We ran MGGAC on a (010) film of Ga2PSb (about 7 Å thick ({11-20} on the underlying hexagonal axes), with Al for the outermost Ga) (remark: doubtful) and found that its density of electronic states g(E) within roughly 0.2 eV on either side of the Fermi level is 0.431 states/eV per atom.
When Ni4Pd in C2/m is calculated with PBEsol, the density of electronic states g(E) within roughly 0.2 eV on either side of the Fermi level is 1.662 states/eV per atom, the spin polarization near E_F is -80.01 % and the maximum local spin moment is 0.669 μ_B.
When the (110) facet of AuBa3 in Cmcm (8.4 Å film) is calculated with TM, the density of electronic states g(E) within roughly 0.2 eV on either side of the Fermi level is 1.462 states/eV per atom.
We ran HSE12s on Al4GaY5 in P4/mmm and found that its density of electronic states g(E) within roughly 0.2 eV on either side of the Fermi level is 0.319 states/eV per atom.
We ran BEEF-vdW on the (001) facet of MnPt6Ti5 in Immm (5.9 Å film) (remark: doubtful) and found that its density of electronic states g(E) within roughly 0.2 eV on either side of the Fermi level is 1.026 states/eV per atom, its spin polarization near E_F is -7.79 % and its maximum local spin moment is 3.174 μ_B.
When the (100) facet of BCU in Cmcm (7.2 Å film) is calculated with HSE06, the density of electronic states g(E) within roughly 0.2 eV on either side of the Fermi level is 0.669 states/eV per atom.
We ran HSE06 on a thin film exposing the (001) face of BaCuSe2 (about 9 Å thick (on the ordered crystal's own axes)) and found that its density of electronic states g(E) within roughly 0.2 eV on either side of the Fermi level is 0.191 states/eV per atom.
We ran LDA on Mo2Zn in P-3m1 and found that its density of electronic states g(E) within roughly 0.2 eV on either side of the Fermi level is 0.399 states/eV per atom and its mean Fermi speed is 5.692 10⁵ m/s.
We ran PBEsol on the (110) surface of Mg4HfAg5 in P4/mmm (9.0 Å film) and found that its density of electronic states g(E) within roughly 0.2 eV on either side of the Fermi level is 0.582 states/eV per atom.
We ran OFR2 on Co2NbTa in P2_1/m and found that its density of electronic states g(E) within roughly 0.2 eV on either side of the Fermi level is 0.571 states/eV per atom.
When the (100) facet of Ir2Mo in Pnma (4.8 Å film) is calculated with HSEsol, the density of electronic states g(E) within roughly 0.2 eV on either side of the Fermi level is 0.674 states/eV per atom.
We ran r2SCAN on CeClTe in P4/nmm and found that its density of electronic states g(E) within roughly 0.2 eV on either side of the Fermi level is 1.792 states/eV per atom, its spin polarization near E_F is 100 % and its maximum local spin moment is 1.006 μ_B.
When the (11-20) facet of CoFePt in P-6m2 (10.2 Å film) is calculated with r2SCAN, the density of electronic states g(E) within roughly 0.2 eV on either side of the Fermi level is 0.587 states/eV per atom, the spin polarization near E_F is -58.01 % and the maximum local spin moment is 3.172 μ_B.
We ran TM on CrNi5 in P4/mmm and found that its density of electronic states g(E) within roughly 0.2 eV on either side of the Fermi level is 1.282 states/eV per atom, its spin polarization near E_F is -45.19 % and its maximum local spin moment is 0.709 μ_B.
When a thin film exposing the (010) face of Rh2Ti (about 8 Å thick, with Ir for the outermost Rh) is calculated with HISS, the density of electronic states g(E) within roughly 0.2 eV on either side of the Fermi level is 0.504 states/eV per atom.
When CeGe3Ir in I4mm is calculated with PBEsol+SOC, the density of electronic states g(E) within roughly 0.2 eV on either side of the Fermi level is 1.685 states/eV per atom, the maximum local spin moment is 0.391 μ_B and the maximum magnitude of the site-projected orbital moment is 0.488 μ_B. In experiments on it, the ordered moment is 0.62 μB (for Ce, 1.5 K, powder neutron diffraction).